* Nb4WSe10 [R3m]: r²SCAN+rVV10 a-axis length 3.431 angstrom, unit-cell parameter c 96.33 angstrom, ρ 6.822 g cm⁻³, average nearest-neighbor distance ⟨dNN⟩ 2.586 angstrom, minimum first-shell distance around W 2.557 angstrom, distance from tungsten to the furthest atom in its first coordination sphere 2.558 angstrom
* CdAg3KC6N6 [P312, #149], +1.5% biaxial strain in the (0001) plane: r2SCAN meta-GGA a-axis length 6.865 angstrom, unit-cell parameter c 8.409 angstrom, ρ 3.054 g cm⁻³, average nearest-neighbor distance ⟨dNN⟩ 1.489 angstrom, minimum first-shell distance around N 1.165 angstrom, distance from nitrogen to the furthest atom in its first coordination sphere 1.165 angstrom
* AlCu5NiRu [Pmm2, #25], at 8 GPa: r2SCAN meta-GGA a-axis length 4.110 angstrom, unit cell dimension b 5.090 angstrom, unit-cell parameter c 4.386 angstrom, ρ 9.129 g cm⁻³, average nearest-neighbor distance ⟨dNN⟩ 2.472 angstrom, minimum first-shell distance around Al 2.511 angstrom
* Pb5SnS3TeSe2 [Cm, #8]: r2SCAN meta-GGA a-axis length 22.50 angstrom, unit cell dimension b 4.315 angstrom, unit-cell parameter c 7.549 angstrom, ρ 7.370 g cm⁻³, average nearest-neighbor distance ⟨dNN⟩ 2.923 angstrom, β (conventional cell) 109.2 degrees
* ZrTi5Ga2O2 [Amm2]: r2SCAN meta-GGA a-axis length 8.423 angstrom, unit cell dimension b 3.165 angstrom, unit-cell parameter c 10.51 angstrom, ρ 5.949 g cm⁻³, average nearest-neighbor distance ⟨dNN⟩ 2.229 angstrom
* ordered Mg0.5Cd0.5S [P4/mmm, #123]: HSE06 hybrid DFT a-axis length 3.778 angstrom, unit-cell parameter c 5.348 angstrom, ρ 4.368 g cm⁻³, average nearest-neighbor distance ⟨dNN⟩ 2.672 angstrom, minimum first-shell distance around Mg 2.672 angstrom, distance from magnesium to the furthest atom in its first coordination sphere 2.674 angstrom
* Ag2CoLa4 [C2/m, #12], at 2 GPa: DFT (PBEsol) a-axis length 12.02 angstrom, unit cell dimension b 5.034 angstrom, unit-cell parameter c 6.157 angstrom, ρ 7.824 g cm⁻³, average nearest-neighbor distance ⟨dNN⟩ 2.710 angstrom, minimum first-shell distance around Co 2.529 angstrom
* CrLiCs2H6 [P-3m1, #164], no spin: r2SCAN meta-GGA a-axis length 6.262 angstrom, unit-cell parameter c 4.934 angstrom, ρ 3.279 g cm⁻³, average nearest-neighbor distance ⟨dNN⟩ 2.037 angstrom
* C16H8F6O6S2 [P-1, #2], at 0.5 GPa: HSE06+D3 a-axis length 5.778 angstrom, unit cell dimension b 8.461 angstrom, unit-cell parameter c 9.528 angstrom, ρ 1.904 g cm⁻³, average nearest-neighbor distance ⟨dNN⟩ 1.249 angstrom, minimum first-shell distance around H 1.080 angstrom; vs measured: C16H8F6O6S2 (P-1): a = 5.801, b = 8.592, c = 9.705 Å (single crystal, 100 K, single-crystal X-ray diffraction, on the paper's own axes)
* MoW2 [Cmcm, #63], +1.6% biaxial strain in the (001) plane: r2SCAN meta-GGA a-axis length 3.213 angstrom, unit cell dimension b 13.63 angstrom, unit-cell parameter c 4.413 angstrom, ρ 15.94 g cm⁻³, average nearest-neighbor distance ⟨dNN⟩ 2.729 angstrom, minimum first-shell distance around Mo 2.729 angstrom
* CrCo2CuO4 [C2/m, #12], +1.6% biaxial strain in the (001) plane: DFT (PBEsol) a-axis length 11.66 angstrom, unit cell dimension b 2.893 angstrom, unit-cell parameter c 4.859 angstrom, ρ 6.112 g cm⁻³, average nearest-neighbor distance ⟨dNN⟩ 1.899 angstrom, minimum first-shell distance around Cu 1.896 angstrom
* MoPt2Se5Te [Cm], +1.5% uniaxial strain along [010]: r²SCAN+rVV10 a-axis length 6.137 angstrom, unit cell dimension b 11.30 angstrom, unit-cell parameter c 6.385 angstrom, ρ 7.976 g cm⁻³, average nearest-neighbor distance ⟨dNN⟩ 2.483 angstrom, minimum first-shell distance around Mo 2.384 angstrom
* monoclinic zinc tungstate, at 10 GPa: HSE06 hybrid DFT a-axis length 4.613 angstrom, unit cell dimension b 5.612 angstrom, unit-cell parameter c 4.864 angstrom, ρ 8.260 g cm⁻³, average nearest-neighbor distance ⟨dNN⟩ 1.854 angstrom, minimum first-shell distance around Zn 2.001 angstrom; vs measured: ZnWO4 (P2/c) at ambient pressure: density 7.87 g/cm³; ZnWO4 (wolframite, P2/c): a = 4.68, b = 5.712, c = 4.933 Å (powder x-ray diffraction, on the paper's own axes)
* MgPb3S3Se [Pmmm]: r2SCAN meta-GGA a-axis length 4.082 angstrom, unit cell dimension b 5.924 angstrom, unit-cell parameter c 8.404 angstrom, ρ 6.710 g cm⁻³, average nearest-neighbor distance ⟨dNN⟩ 2.828 angstrom
* CoNbHfSi2 [C2/m, #12], +1.5% biaxial strain in the (010) plane: r2SCAN meta-GGA a-axis length 9.767 angstrom, unit cell dimension b 3.761 angstrom, unit-cell parameter c 9.328 angstrom, ρ 8.599 g cm⁻³, average nearest-neighbor distance ⟨dNN⟩ 2.412 angstrom, minimum first-shell distance around Si 2.208 angstrom
* LuScSi [I4/mmm]: r2SCAN meta-GGA a-axis length 4.160 angstrom, unit-cell parameter c 15.09 angstrom, ρ 6.309 g cm⁻³, average nearest-neighbor distance ⟨dNN⟩ 2.878 angstrom, minimum first-shell distance around Sc 2.872 angstrom, distance from scandium to the furthest atom in its first coordination sphere 2.942 angstrom
* AlPtMo [Cmmm, #65]: r2SCAN meta-GGA a-axis length 3.831 angstrom, unit cell dimension b 11.54 angstrom, unit-cell parameter c 4.122 angstrom, ρ 11.59 g cm⁻³, average nearest-neighbor distance ⟨dNN⟩ 2.595 angstrom
* Pt2Zr2Te3Se5 [Pm, #6]: r²SCAN+rVV10 a-axis length 6.669 angstrom, unit cell dimension b 3.853 angstrom, unit-cell parameter c 11.98 angstrom, ρ 7.285 g cm⁻³, average nearest-neighbor distance ⟨dNN⟩ 2.659 angstrom, β (conventional cell) 90.09 degrees
* NiLaO3 [P4/mbm, #127]: r2SCAN meta-GGA a-axis length 5.383 angstrom, unit-cell parameter c 3.868 angstrom, ρ 7.276 g cm⁻³, average nearest-neighbor distance ⟨dNN⟩ 2.047 angstrom; vs measured: NiLaO3 (rhombohedral, R-3c): density 7.219 g/cm³
* Pd3Ir [Pm-3m, #221]: r2SCAN meta-GGA a-axis length 3.890 angstrom, ρ 14.43 g cm⁻³, average nearest-neighbor distance ⟨dNN⟩ 2.751 angstrom
* C10H6Cl2N2O4 [P-1], -1% biaxial strain in the (001) plane: r²SCAN+D3(BJ) a-axis length 4.676 angstrom, unit cell dimension b 5.789 angstrom, unit-cell parameter c 10.52 angstrom, ρ 1.766 g cm⁻³, average nearest-neighbor distance ⟨dNN⟩ 1.213 angstrom, minimum first-shell distance around Cl 1.721 angstrom; vs measured: C10H6Cl2N2O4 (P-1): a = 4.782, b = 5.826, c = 10.702 Å (single crystal, 150 K, single-crystal X-ray diffraction, on the paper's own axes)
* CoCaF5 [C2/m, #12]: r2SCAN meta-GGA a-axis length 7.558 angstrom, unit cell dimension b 8.123 angstrom, unit-cell parameter c 7.559 angstrom, ρ 3.167 g cm⁻³, average nearest-neighbor distance ⟨dNN⟩ 1.935 angstrom, β (conventional cell) 118.8 degrees
* Ti2TaMo5 [P42/mmc]: r2SCAN meta-GGA a-axis length 6.335 angstrom, unit-cell parameter c 6.344 angstrom, ρ 9.867 g cm⁻³, average nearest-neighbor distance ⟨dNN⟩ 2.741 angstrom
* NbZnAgO4 [C2, #5], I-4 order: DFT (PBEsol) a-axis length 7.210 angstrom, unit cell dimension b 8.668 angstrom, unit-cell parameter c 5.097 angstrom, ρ 4.866 g cm⁻³, average nearest-neighbor distance ⟨dNN⟩ 1.933 angstrom
* C9H5N [P-1, #2], at 0.5 GPa: r²SCAN+D3(BJ) a-axis length 3.689 angstrom, unit cell dimension b 8.651 angstrom, unit-cell parameter c 10.10 angstrom, ρ 1.358 g cm⁻³, average nearest-neighbor distance ⟨dNN⟩ 1.147 angstrom, minimum first-shell distance around C 1.080 angstrom
* Ca2LaNbO6 [P21/c], +1% uniaxial strain along [001]: r2SCAN meta-GGA a-axis length 5.659 angstrom, unit cell dimension b 5.978 angstrom, unit-cell parameter c 10.06 angstrom, ρ 4.832 g cm⁻³, average nearest-neighbor distance ⟨dNN⟩ 2.099 angstrom, minimum first-shell distance around Nb 1.979 angstrom
* Cu2SiSe3 [Cc, #9], +1.5% biaxial strain in the (010) plane: r2SCAN meta-GGA a-axis length 6.777 angstrom, unit cell dimension b 11.61 angstrom, unit-cell parameter c 6.778 angstrom, ρ 5.148 g cm⁻³, average nearest-neighbor distance ⟨dNN⟩ 2.330 angstrom, minimum first-shell distance around Si 2.267 angstrom; vs measured: Cu2SiSe3 (Cc): a = 6.669, b = 11.797, c = 6.633 Å (single crystal, single-crystal X-ray diffraction, on the paper's own axes); unstrained Cu2SiSe3 (β, monoclinic, Cc): density 5.15 g/cm³
* CrIBr2 [C2, #5], no spin: r²SCAN+rVV10 a-axis length 6.422 angstrom, unit cell dimension b 10.29 angstrom, unit-cell parameter c 6.708 angstrom, ρ 5.314 g cm⁻³, average nearest-neighbor distance ⟨dNN⟩ 2.458 angstrom
* Tl2SrBaI6 [R3, #146], +4.5% uniaxial strain along [0001]: r2SCAN meta-GGA a-axis length 8.598 angstrom, unit-cell parameter c 23.77 angstrom, ρ 4.566 g cm⁻³, average nearest-neighbor distance ⟨dNN⟩ 3.362 angstrom, minimum first-shell distance around Tl 3.501 angstrom, distance from thallium to the furthest atom in its first coordination sphere 3.555 angstrom
* LiNaFr2Se2 [P-4m2, #115]: HSE06 hybrid DFT a-axis length 4.899 angstrom, unit-cell parameter c 8.227 angstrom, ρ 5.332 g cm⁻³, average nearest-neighbor distance ⟨dNN⟩ 3.143 angstrom, minimum first-shell distance around Na 2.854 angstrom, distance from sodium to the furthest atom in its first coordination sphere 2.854 angstrom
* In3Pu [P4/mmm, #123]: DFT (PBEsol) (remark: not the ground state) a-axis length 4.574 angstrom, unit-cell parameter c 4.588 angstrom, ρ 10.18 g cm⁻³, average nearest-neighbor distance ⟨dNN⟩ 3.234 angstrom, minimum first-shell distance around In 3.234 angstrom, distance from indium to the furthest atom in its first coordination sphere 3.239 angstrom; vs measured: In3Pu (partially ordered AuCu3 type, Pm-3m): density 9.9 g/cm³ (X-ray)
* TaTi5 [P-62m, #189]: r2SCAN meta-GGA a-axis length 5.077 angstrom, unit-cell parameter c 4.700 angstrom, ρ 6.653 g cm⁻³, average nearest-neighbor distance ⟨dNN⟩ 2.892 angstrom, minimum first-shell distance around Ta 2.888 angstrom, distance from tantalum to the furthest atom in its first coordination sphere 2.931 angstrom